DFT results

rVV10 run on monoclinic InTeI (C2/m, #12), neutral Te_{I} defect, supercell of 36 atoms finished: computed E_LUMO − E_HOMO = 0.031 eV
HSE run on PbCdSeTe (P1), Sn substituting for Pb (next to 3 Se), 1 in 9 finished: computed largest gap near E_F = 0.801 eV, computed E_LUMO − E_HOMO = 0.801 eV
GGA-PBEsol run on tetragonal FeNb2(100) (I4/mcm, #140), d_slab = 9.0 Å finished: surface formation energy = 2.89 J/m²
HISS run on orthorhombic SnS(010) (P2_12_12_1, #19), d_slab = 8.9 Å (remark: doubtful: it includes the strain energy of another functional's geometry) finished: surface formation energy = 0.25 J/m²
HSE run on SnInPd4Ca2, (10-10)-oriented film, ~8 Å thick, outermost Ca replaced by Mg finished: density of states within about 0.2 eV of the Fermi energy = 0.361 states/eV per atom
GFN1-xTB (tight binding) run on orthorhombic GeSi2 (Pmna, #53), neutral Ge_{i} defect, supercell of 24 atoms finished: computed E_LUMO − E_HOMO = 0.000 eV
PBEsol+SOC run on Fe2Co3Ge (P-3m1), (10-10) surface, 3.4 Å film finished: magnetization M = 1.69 μB/atom
r²SCAN run on ZrTi2SiO8 (Cmmm), neutral Si vacancy, 48-atom cell finished: net spin magnetisation per cell = 2 μ_B, maximum spin magnetic moment on a single atom = 0.386 μ_B
r2SCAN+D3(BJ) run on orthorhombic SbP3S6 (Pmc2_1, #26) finished: mean atomic volume = 21.6 A^3/atom
GGA-PBEsol run on cubic Co2Yb (Fd-3m, #227), Mn_{Co} defect, 1-in-16 replacement finished: energy of substitution = 0.29 eV
r2SCAN+D3(BJ) run on Zr3Nb2Ge3 (P63/mcm), neutral Zr-on-Nb antisite, 32-atom cell finished: density of states within about 0.4 eV of the Fermi energy = 0.534 states/eV per atom
MACE-MPA-0 (machine-learned potential) run on SrCO3 (Ama2), (110) surface, 10.7 Å film finished: surface formation energy = 0.46 J/m²
r²SCAN run on tetragonal Si3Ge2Sn (I-4m2, #119), neutral V_{Sn} defect, supercell of 30 atoms finished: mean outward relaxation of the nearest neighbours around the defect = -0.439 Å, maximum host-atom displacement = 0.566 Å
HSE run on orthorhombic CuSrO2 (Cmcm, #63), Na_{Sr} defect, 1-in-8 replacement finished: density of states within about 0.4 eV of the Fermi energy = 0.129 states/eV per atom
MACE-MPA-0 (machine-learned potential) run on Zr3Ru3Ge2Si (P-62m) finished: formation energy from the elements = -0.87 eV atom⁻¹
MACE-MPA-0 (machine-learned potential) run on HfPtCuIn (F-43m), neutral O interstitial, 32-atom cell, from the pure elements finished: ΔE_f = -1.87 eV
PET-MAD-S 1.6 (machine-learned potential) run on LiAs (P21/c) finished: mean atomic volume = 18.0 A^3/atom; vs measured: volume 18.01 Å³/atom (diffraction)
r²SCAN run on Cu2CdGeSe2Te2 (C2), Fe substituting for Ge, 1 in 4 finished: net spin magnetisation per cell = 4 μ_B, maximum spin magnetic moment on a single atom = 3.511 μ_B
GGA-PBEsol run on tetragonal Zn2PtTi5(100) (I4/mmm, #139), d_slab = 3.8 Å finished: electron work function = 3.87 eV
r²SCAN run on orthorhombic ordered Sn0.375Ge0.625 (Pmm2, #25) finished: unit-cell parameter a = 4.237 Å, cell length b = 8.515 Å, cell length c = 6.047 Å
HSE run on monoclinic Mn2SrF6 (C2/m, #12) (remark: not the ground state) finished: magnetization M = 1.11 μB/atom
mTASK run on Al2PAs (Pca21) finished: computed band gap E_g = 2.05 eV
r2SCAN+D3(BJ)-ATM run on tetragonal Ga2SiS(110) (I-42d, #122), d_slab = 11.7 Å finished: conduction band minimum below the vacuum level = 4.11 eV
GGA-PBEsol run on rhombohedral HoKS2(11-20) (R-3m, #166), d_slab = 4.0 Å (remark: not the ground state) finished: computed band gap E_g = 0.64 eV